{"formula": "3R-MoSSe", "case": "uniaxial strain ∥ [11-20]: +3%", "lab value": "MoSSe (Janus 2H-type monolayer, P3m1): highest zone-centre phonon 441 cm⁻¹ (monolayer, 298 K, Raman)", "xc": "GFN1-xTB (tight binding)", "remark": "without LO-TO splitting", "highest phonon wavenumber at q = 0 (without LO–TO splitting) [1/cm]": 359}
{"formula": "Cs4SnTeS3", "sg": "No. 44", "case": "ordered Cm structure with 33% unlike-atom pairs", "xc": "PW91", "remark": "doubtful: it includes the strain energy of another functional's geometry", "ΔE relative to the R3m configuration [meV/atom]": -3.468}
{"formula": "InAlAsSb", "sg": "P3m1", "case": "+1% uniaxial strain along [11-20]", "xc": "LDA", "V/N [A^3/atom]": 27.9}
{"formula": "RhAuPb4", "sg": "I422", "case": "-0.8% uniaxial strain along [110]", "xc": "PBEsol", "a-axis length [Å]": 6.953, "lattice parameter c [Å]": 5.785, "mass per unit volume [g/cc]": 13.40, "average nearest-neighbor distance ⟨d_NN⟩ [Å]": 2.954, "shortest center-to-vertex distance in the Au coordination polyhedron [Å]": 2.892, "maximum first-shell bond length around gold [Å]": 2.993}
{"formula": "Pb3ZrSn2O9", "sg": "No. 123", "case": "constrained to the Pb3ZrTi2O9 lattice", "xc": "PBEsol", "effective mass of electrons [m0]": 0.28}
{"formula": "TiMo", "sg": "No. 221", "xc": "r²SCAN+rVV10", "remark": "doubtful: it includes the strain energy of another functional's geometry", "ΔE (vs. Pmm2 phase) [meV/atom]": 69.59}
{"formula": "In2AlSb3", "sg": "No. 156", "case": "uniaxial strain ∥ [11-20]: +1%", "xc": "LDA", "a-axis length [Å]": 4.468, "lattice parameter c [Å]": 10.89, "mass per unit volume [g/cc]": 5.448, "average nearest-neighbor distance ⟨d_NN⟩ [Å]": 2.706, "shortest center-to-vertex distance in the In coordination polyhedron [Å]": 2.758, "maximum first-shell bond length around indium [Å]": 2.787}
{"formula": "SiO2", "sg": "P6422", "case": "+1.6% biaxial strain in the (0001) plane", "xc": "PBEsol", "strain along the (0001) plane normal [%]": -1.954}
{"formula": "CuZn5O6", "sg": "No. 157", "xc": "PBE", "ΔE_f [eV/atom]": -1.23}
{"formula": "Co2PtNi2", "sg": "No. 160", "case": "+1.2% equibiaxial strain in (0001)", "xc": "PBEsol", "a-axis length [Å]": 2.594, "lattice parameter c [Å]": 30.41, "mass per unit volume [g/cc]": 12.10, "average nearest-neighbor distance ⟨d_NN⟩ [Å]": 2.465, "shortest center-to-vertex distance in the Pt coordination polyhedron [Å]": 2.594, "maximum first-shell bond length around platinum [Å]": 2.650}
{"formula": "PdNi3Ge4", "sg": "No. 6", "xc": "PBEsol", "calculated E_g [eV]": 0.00}
{"formula": "TaNb7C4N4", "sg": "No. 5", "case": "+1.6% equibiaxial strain in (001)", "xc": "r²SCAN", "maximum first-shell bond length around tantalum [Å]": 2.250, "strain along the (001) plane normal [%]": -1.207}
{"formula": "hexagonal La2O2S", "sg": "No. 164", "case": "+1.2% equibiaxial strain in (10-10)", "xc": "PBE", "remark": "doubtful", "effective mass of electrons [m0]": 1.05}
{"formula": "TiS", "sg": "No. 187", "xc": "PW91", "remark": "doubtful", "electronic DOS in a window of about ±0.2 eV centered on the Fermi energy [states/eV per atom]": 0.205}
{"formula": "Co3Pt2Cu3", "sg": "No. 115", "case": "uniaxial strain ∥ [001]: +1.5%", "xc": "BLYP", "net magnetization [μB/atom]": 0.73}
{"formula": "ordered Si0.5Ge0.25Sn0.25", "sg": "No. 156", "case": "uniaxial strain ∥ [11-20]: +1.5%", "xc": "PET-OMAD-S (machine-learned potential)", "V/N [A^3/atom]": 24.2}